DFT results

| Compound | Symmetry | Case | Theory | Remark | Result | observed |
|---|---|---|---|---|---|---|
| GeGaF5 | C2/c, no. 15 | on the lattice of SnGaF5 | PBEsol | - | 50th-percentile optical transition energy 8.257 eV | - |
| RbZn4As3 | P4/mmm, no. 123 | +1% biaxial strain in the (001) plane | r2SCAN | - | volume per atom 22.6 A^3/atom | unstrained RbZn4As3 (P4/mmm): volume = 22.52 Å³/atom (200 K, diffraction) |
| CaIn2Sb | P4/mmm, no. 123 | on the lattice of CaIn2Bi | LAK | - | density of states within about 0.2 eV of the Fermi energy 0.409 states/eV per atom | - |
| KBe2BO3F2 | R32, no. 155 | - | SCAN | doubtful: it includes the strain energy of another functional's geometry | enthalpy of formation -3.10 eV/atom | - |
| ZnNbVO6 | Cm, no. 8 | - | r2SCAN | - | theoretical smallest direct gap 2.594 eV | - |
| Ti2Nb2CN | P3m1, no. 156 | - | PBEsol | - | volume per atom 13.0 A^3/atom | - |
| PdAuIn2 | P-3m1, no. 164 | - | TM | - | enthalpy of formation -0.29 eV/atom | - |
| Bi2O3 | R3m, no. 160 | - | r2SCAN+D3(BJ) | - | volume per atom 18.3 A^3/atom | Bi2O3 (P-421c): volume = 16.88 Å³/atom (diffraction) |
| C6H4BrNO | P21 | at 3 GPa | DD-RSH-CAM | - | theoretical Eg 3.76 eV | - |
| Al3S4 | C2/m, no. 12 | - | r2SCAN | - | enthalpy of formation -1.04 eV/atom | - |
| CoPdAu2In | P3m1 | +1% uniaxial strain along [0001] | HSE06 | - | volume per atom 18.6 A^3/atom | - |
| ZrSPo | Pnma, no. 62 | +2% uniaxial strain along [100] | r2SCAN+rVV10 | - | volume per atom 28.8 A^3/atom | - |